{"compound": "ScGdO3", "space_group": "Pnma, #62", "system": "uniaxially strained by -1% along [001]", "method": "DFT-HSE06", "remark": "without LO-TO splitting", "ω_max(Γ) [cm⁻¹]": 673, "experimental value": "unstrained ScGdO3 (Pnma): highest zone-centre phonon = 669 cm⁻¹ (single crystal, polarized Raman scattering at room temperature)"}
{"compound": "MoNiGe", "space_group": "Pnma", "method": "MACE-MPA-0 (machine-learned potential)", "remark": "without LO-TO splitting", "ω_max(Γ) [cm⁻¹]": 259}
{"compound": "TiCrSi2C4", "space_group": "P3m1, #156", "method": "DFT-HSE06", "remark": "without LO-TO splitting", "ω_max(Γ) [cm⁻¹]": 835}
{"compound": "Ru2SrS4O2", "space_group": "C2, #5", "system": "biaxially strained by +1% in the (001) plane", "method": "MACE-MPA-0 (machine-learned potential)", "remark": "doubtful: it relaxed to a cell whose proportions differ from the given one's by over 8%; without LO-TO splitting", "ω_max(Γ) [cm⁻¹]": 439}
{"compound": "YbCo2", "space_group": "Fd-3m", "system": "+3% biaxial strain in the (001) plane, other dimensions held", "method": "SevenNet-0 (machine-learned potential)", "remark": "without LO-TO splitting", "ω_max(Γ) [cm⁻¹]": 208}
{"compound": "IrTaNb2", "space_group": "P4_2/mmc, #131", "method": "DFT-PBEsol", "remark": "without LO-TO splitting", "ω_max(Γ) [cm⁻¹]": 303}
{"compound": "Cu3Au-type Pt3Zn", "method": "DFT (LDA)", "remark": "without LO-TO splitting", "ω_max(Γ) [cm⁻¹]": 203}
{"compound": "NbAsP", "space_group": "C2/m", "method": "DFT-r2SCAN", "remark": "without LO-TO splitting", "ω_max(Γ) [cm⁻¹]": 374}
{"compound": "NaSbSe2", "space_group": "R-3m, #166", "system": "+1.5% (11-20) biaxial strain, out-of-plane dimension fixed", "method": "DFT-HSE06", "remark": "without LO-TO splitting", "ω_max(Γ) [cm⁻¹]": 192}
{"compound": "Hf2TiS6", "space_group": "C2/m", "method": "r2SCAN+rVV10", "remark": "without LO-TO splitting", "ω_max(Γ) [cm⁻¹]": 347}
{"compound": "Cr2V", "space_group": "Fd-3m, #227", "system": "at the lattice parameters of NbCr2", "method": "DFT-r2SCAN", "remark": "doubtful; without LO-TO splitting", "ω_max(Γ) [cm⁻¹]": 372}
{"compound": "WTi2Si2", "space_group": "P4/mbm, #127", "method": "DFT-PBEsol", "remark": "without LO-TO splitting", "ω_max(Γ) [cm⁻¹]": 495}
{"compound": "CSi4", "space_group": "C2/m", "method": "DFT-r2SCAN", "remark": "without LO-TO splitting", "ω_max(Γ) [cm⁻¹]": 726}
{"compound": "Li2O", "space_group": "Fm-3m, #225", "method": "DFT-PBEsol", "remark": "without LO-TO splitting", "ω_max(Γ) [cm⁻¹]": 537, "experimental value": "highest zone-centre phonon = 520 cm⁻¹ (antifluorite, powder, Raman spectroscopy)"}
{"compound": "L12 Ni3Mn", "space_group": "Pm-3m, #221", "method": "PET-OMat-S (machine-learned potential)", "remark": "without LO-TO splitting", "ω_max(Γ) [cm⁻¹]": 287}
{"compound": "Zn3CdBe2Te6", "space_group": "P3m1, #156", "system": "applied [1-100]–[11-20] shear of +3%", "method": "DFT-PBEsol", "remark": "without LO-TO splitting", "ω_max(Γ) [cm⁻¹]": 482}